1. tetragonal Ga<sub>2</sub>NP (space group P-4m2, #115): DFT-r2SCAN volume 15 Å³/atom
2. TaGaP (space group P-62m), +0.5% uniaxial strain along [0001]: DFT-PBE volume 16 Å³/atom
3. Ti3Nb2N5 (space group R-3m): PET-MAD-S 1.6 (machine-learned potential) volume 10 Å³/atom
4. Na3Au2 (space group P4/mmm), at 2 GPa: MACE-MPA-0 (machine-learned potential) volume 22 Å³/atom
5. orthorhombic Y<sub>3</sub>Ru (space group Pnma, #62), (001)-plane biaxial strain: -3%: PET-MAD-S 1.6 (machine-learned potential) volume 26 Å³/atom
6. hexagonal MgAgP<sub>2</sub> (space group P-6m2, #187), at p = 6 GPa: PET-MAD-S 1.6 (machine-learned potential) volume 19 Å³/atom
7. alpha-BeI2 (space group Ibam), +1.6% uniaxial strain along [001]: MACE-MPA-0+D3(BJ) (machine-learned potential) volume 33 Å³/atom; vs experimental value: unstrained BeI2 (Ibam): volume 34.29 Å³/atom (diffraction)
8. monoclinic HfTi<sub>7</sub>Si<sub>8</sub> (space group Pm, #6), -2.4% strain applied along the [100] axis: DFT-PBE volume 15 Å³/atom
9. sphalerite (ZnS), (001)-plane biaxial strain: +0.5%: CHGNet 0.3.0 (machine-learned potential) volume 20 Å³/atom; vs experimental value: unstrained ZnS (F-43m): volume 19.09 Å³/atom (diffraction)
10. matlockite-type BaFCl (space group P4/nmm), at 2 GPa: DFT-r2SCAN volume 22 Å³/atom; vs experimental value: BaFCl (P4/nmm) at ambient pressure: volume 23.25 Å³/atom (diffraction)
11. TiSn3S4Se4 (space group Cm), -1.5% uniaxial strain along [100]: DFT-PBEsol volume 24 Å³/atom
12. orthorhombic WMo<sub>6</sub> (space group Fmmm, #69), (001)-plane biaxial strain: +0.75%: PET-OMat-S (machine-learned potential) volume 16 Å³/atom
13. orthorhombic BiTaSe<sub>4</sub> (space group Cmmm, #65): MACE-MPA-0 (machine-learned potential) volume 28 Å³/atom
14. orthorhombic Cd<sub>4</sub>HgSe<sub>2</sub>Te<sub>3</sub> (space group Imm2, #44): Stillinger-Weber (force field) volume 31 Å³/atom
15. cubic AgTaO<sub>3</sub> (space group Pm-3m, #221), (001)-plane biaxial strain: -2%: DFT (LDA) volume 12 Å³/atom; vs experimental value: unstrained AgTaO3 (R3c): volume 12.10 Å³/atom (diffraction)
16. trigonal Si<sub>3</sub>C<sub>2</sub>Sn (space group P3m1, #156), (0001)-plane biaxial strain: -2.4%: PET-OMat-S (machine-learned potential) volume 15 Å³/atom
17. monoclinic WMoO<sub>6</sub> (space group P2<sub>1</sub>, #4), +2% strain applied along the [100] axis: SevenNet-l3i5 (machine-learned potential) volume 15 Å³/atom
18. orthorhombic Fe<sub>2</sub>TaNbO<sub>8</sub> (space group Imm2, #44): PBE+U volume 12 Å³/atom
19. chalcopyrite CuAlTe<sub>2</sub>: RPBE volume 29 Å³/atom
20. rhombohedral Ge<sub>3</sub>Si<sub>3</sub>N<sub>8</sub> (space group R-3m, #166): PET-OMat-S+D3(BJ) (machine-learned potential) volume 9 Å³/atom
21. 3R graphite (C), relaxed from R-3m polymorph 2: rev-vdW-DF2 volume 9 Å³/atom; vs experimental value: volume 8.74 Å³/atom (diffraction)
22. cubic Rb<sub>2</sub>PtH<sub>6</sub> (space group Fm-3m, #225): DFT-r2SCAN volume 17 Å³/atom
23. spinel Co<sub>3</sub>O<sub>4</sub>: CHGNet 0.3.0 (machine-learned potential) volume 10 Å³/atom; vs experimental value: volume 9.43 Å³/atom (296 K, diffraction)
24. SnGeO2 (space group P4/nmm): rVV10 volume 17 Å³/atom
25. tetragonal NaBiO<sub>2</sub> (space group P4mm, #99): DFT-PBEsol volume 15 Å³/atom; vs experimental value: NaBiO2 (C2/c): volume 15.60 Å³/atom (diffraction)
26. LiIr (space group P-6m2): SevenNet-l3i5 (machine-learned potential) volume 14 Å³/atom; vs experimental value: volume 13.36 Å³/atom (diffraction)
27. rhombohedral Co<sub>2</sub>Cr<sub>3</sub>MnO<sub>8</sub> (space group R-3m, #166): PBE+U volume 11 Å³/atom
28. PbGeSSe (space group Pmc21), -1.5% biaxial strain in the (010) plane: LAK (remark: doubtful: it relaxed to a cell whose proportions differ from the given one's by over 8%) volume 27 Å³/atom
29. cubic BaSrZrSnO<sub>6</sub> (space group F-43m, #216), (001)-plane biaxial strain: -2%: rigid-ion Morse (force field) volume 14 Å³/atom
30. Sr2ZrTiO6 (space group P4/mcc): DFT-PBEsol volume 13 Å³/atom
31. tetragonal Si (space group I4/mmm, #139), input structure in space group I4/mmm: DFT-r2SCAN volume 14 Å³/atom; vs experimental value: Si (Fd-3m): volume 20.02 Å³/atom (diffraction)
32. InP (space group P63/mmc): DFT-PBEsol volume 21 Å³/atom; vs experimental value: InP (F-43m): volume 25.03 Å³/atom (diffraction)